Calculated properties

| formula | space group | case | theory | remark | result | experiment |
|---|---|---|---|---|---|---|
| SrHF | P4/nmm, No. 129 | Br at the F position (Br_F), substituted fraction x = 1/8 | B3LYP | - | calculated widest gap in the density of states around EF 4.378 eV; calculated electronic gap between occupied and empty levels 4.378 eV | - |
| CdZnO2 | Pna21 | - | r2SCAN | - | calculated direct band gap 0.481 eV | - |
| ordered BaAgCuSe1.5S0.5 | Cm, No. 8 | - | MACE-MPA-0 (machine-learned potential) | - | ω_max(Γ) of the simulation cell 335.6 1/cm | - |
| 211 MAX phase Nb2AlC | - | Sn at the Al position (Sn_Al), 5.56% Sn substitution | HSE06 | - | average DOS within approximately ±0.4 eV of the Fermi level 0.289 states/eV per atom | - |
| AgAsO3 | C2/m, No. 12 | (1 1 0) surface plane, 4.1 Å thin film | PBEsol | - | mean nearest-neighbour distance 1.787 Å; separation of the film's two opposite outermost atomic planes 3.141 Å; separation of the closest pair of atoms 1.664 Å | - |
| La5Sn3O | Fmmm, No. 69 | Cl at the O position (Cl_O), substituted fraction x = 1/4 | r²SCAN+rVV10 | - | substitutional energy 3.43 eV | - |
| Ni5GaSe2 | I4/mmm, No. 139 | - | vdW-DF-cx | - | calculated band gap Eg 0.00 eV | - |
| VNi5 | Cmmm, No. 65 | neutral Ni-site vacancy (v_Ni) (site 2 of 3), 36 atoms per supercell | SCAN+rVV10 | - | average DOS within approximately ±0.4 eV of the Fermi level 1.061 states/eV per atom | - |
| ZrNi5Al4 | P4/mmm, No. 123 | (1 1 0) surface plane, 6.1 Å thin film | N12 | - | average DOS within approximately ±0.2 eV of the Fermi level 0.661 states/eV per atom | - |
| BaLa3 | R-3m | (11-20) surface, 11.2 Å film | PBEsol | - | average DOS within approximately ±0.2 eV of the Fermi level 1.743 states/eV per atom | - |
| Pt5NiCu6 | Immm, No. 71 | (0 0 1) surface plane, 17.1 Å thin film | r2SCAN | doubtful: it includes the strain energy of another functional's geometry | surface energy γ 1.89 J/m2 | - |
| Ta3B4 | Immm, No. 71 | Ca at the Ta position (Ca_Ta) (7-fold site), substituted fraction x = 1/15 | MACE-MPA-0 (machine-learned potential) | - | substitutional energy 2.96 eV | - |
| ordered Hf0.5Ti0.5WSi2 | Pm, No. 6 | - | HISS | - | average DOS within approximately ±0.4 eV of the Fermi level 0.171 states/eV per atom | - |
| MgLa3Al2 | P4/mmm | (110) surface, 5.3 Å film | HSE06 | - | average DOS within approximately ±0.2 eV of the Fermi level 0.750 states/eV per atom | - |
| BaPbAl4S8 | P422 | - | mBEEF | doubtful: it includes the strain energy of another functional's geometry | ΔE_mix vs. P4/nbm BaAl2S4 and P4/nbm PbAl2S4 5.518 meV/atom | - |
| LaCoNi | P-6m2, No. 187 | Au at the Co position (Au_Co), substituted fraction x = 1/8 | optB86b-vdW | doubtful: it includes the strain energy of another functional's geometry | substitutional energy -1.01 eV | - |
| Mg2YGe2 | I4/mmm, No. 139 | La at the Y position (La_Y), substituted fraction x = 1/5 | optB88-vdW | - | average DOS within approximately ±0.4 eV of the Fermi level 0.389 states/eV per atom | - |
| TaMoN2 | P-6m2, No. 187 | (11-20) surface plane, 5.7 Å thin film | r2SCAN | - | E_vac − EF 3.73 eV | - |
| ordered Sn1.5Si0.5S3 | R3, No. 146 | - | DSH | - | calculated band gap Eg 1.27 eV | - |
| Li2ZrO3 | Cmmm, No. 65 | (0 1 0) surface plane, 9.5 Å thin film | PBEsol | - | calculated band gap Eg 3.63 eV | bulk Li2ZrO3 (C2/c): smallest direct gap 5.5 eV (powder, UV-vis diffuse reflectance) |
| ordered In0.5Ga0.5Se | P4/mmm, No. 123 | - | HSE06 | - | volume per atom 23.1 Å3/atom | - |
| TiV2C2 | Immm, No. 71 | N at the C position (N_C), 7.14% N substitution | PBEsol | - | average DOS within approximately ±0.4 eV of the Fermi level 0.425 states/eV per atom | - |
| Sr2Rh4Sn3Sb | P-4m2, No. 115 | neutral Sn-site vacancy (V_Sn) (4-fold site), 30-atom supercell, referenced to the pure elements | r²SCAN+SOC | doubtful: it includes the strain energy of another functional's geometry | energy of formation 1.76 eV | - |
| ordered GaP0.6As0.4 | Imm2, No. 44 | (0 1 0) surface plane, 9.8 Å thin film | TASK | - | E_vac − E_CBM 3.69 eV | - |